First-principles data

At the LDA level, rhombohedral ScInSb$_2$Te$_6$ (#160) (with the lattice vectors of ScBiSb$_2$Te$_6$) shows a calculated E$_g$ of 0.00 eV.
According to LDA, Ti2Ru3PtAl2 (P4/mmm) has a calculated E$_g$ of 0.00 eV.
According to LDA, tetragonal cesium aluminum oxide (CsAlO$_2$) (#141) has a calculated E$_g$ of 4.63 eV.
According to PBEsol, monoclinic mercury thallium lead bromide (HgTl$_2$PbBr$_4$) (#12) ((010) in-plane biaxial strain of -2.25%, no out-of-plane cell relaxation) has a calculated E$_g$ of 1.44 eV.
At the r2SCAN+D3(BJ)-ATM level, pyrochlore Cd$_2$Ta$_2$O$_7$ shows a calculated E$_g$ of 2.66 eV. Measurements on it find a band gap of 3.35 eV.
According to HSE06, orthorhombic Na$_3$PS$_4$ (#31) has a calculated E$_g$ of 4.03 eV. In the lab, Na3PS4 (P-421c) shows a band gap of 4.05 eV (powder, UV-vis diffuse reflectance).
According to TM, orthorhombic ordered Nb$_{0.5}$Ta$_{0.5}$Mo$_2$ (#65) has a calculated E$_g$ of 0.00 eV.
At the TASK level, orthorhombic yttrium silver hafnium sulfide (YAgHfS$_4$) (#74) shows a calculated E$_g$ of 1.55 eV.
According to N12-SX, Si (P43212) has a calculated E$_g$ of 1.67 eV. As measured, Si (diamond structure, Fd-3m) has a band gap of 1.12 eV.
At the mTASK level, trigonal Hg$_3$Ga$_3$S$_3$Te$_2$Se (#157) shows a calculated E$_g$ of 0.00 eV.
At the r²SCAN level, tetragonal copper silicide (Cu$_2$Si) (#129) shows a calculated E$_g$ of 0.00 eV.
According to HSE06, tetragonal Co-Mn-Al compound Co$_2$MnAl (#123) has a calculated E$_g$ of 0.00 eV.
At the HSE06 level, trigonal GaB$_2$N$_2$Sb (#156) shows a calculated E$_g$ of 0.00 eV.
At the LDA level, YTi2Mn3 (P4/mmm) (on the lattice of YTi2Ru3) shows a calculated E$_g$ of 0.00 eV.
According to evGW0@r2SCAN, monoclinic AlGa$_4$NPAs$_3$ (#8) has a calculated E$_g$ of 1.11 eV.
At the r2SCANh level, trigonal ordered GaSe$_{0.5}$S$_{0.5}$ (#156) (uniaxial [1$\bar{1}$00] strain of +1.5%, laterally clamped) shows a calculated E$_g$ of 2.18 eV.